DFT results

1. Mo₃TiMg₄O₁₂ in Cm: r²SCAN atomic volume 10.9 Å³/atom
2. MoTaTe₃I in Pmna: r²SCAN+rVV10 atomic volume 26.8 Å³/atom
3. Ru₃Ta₂La in P4/mmm: GGA-PBEsol atomic volume 17.5 Å³/atom
4. layered lithium cobalt oxide: HSE atomic volume 7.9 Å³/atom [expt.: volume = 8.06 Å³/atom (diffraction)]
5. InCd₇Mg₂₃CuO₃₂ in P1: r²SCANh atomic volume 12.8 Å³/atom
6. Bi₄RuMo in P2₁2₁2: r²SCAN+rVV10 atomic volume 25.1 Å³/atom
7. HfTi₃Ge₇TcF₃₂ in Cm: r²SCAN+rVV10 atomic volume 14.6 Å³/atom
8. Co₅FeTa₂B₂ in P4/mbm: r²SCAN atomic volume 10.9 Å³/atom
9. AlInP₂ in I-42d: r²SCAN atomic volume 22.9 Å³/atom
10. Ba2AuBi in Fm-3m: r²SCAN+rVV10 atomic volume 35.5 Å³/atom
11. Na2Y2Zr2N5 in P-3m1: r²SCAN+rVV10 atomic volume 15.2 Å³/atom
12. Pt₂As in P-62m: r²SCAN atomic volume 16.2 Å³/atom
13. Ir₈Fe₄Li₃Si in Pm-3m: r²SCAN atomic volume 12.8 Å³/atom
14. Zr₄AlS₈ in R-3m: r²SCAN atomic volume 21.0 Å³/atom
15. W₄TaRbS₁₀ in Amm2: r²SCAN+rVV10 atomic volume 23.7 Å³/atom
16. HgWSe2 in P63/mmc: r²SCAN+rVV10 atomic volume 22.6 Å³/atom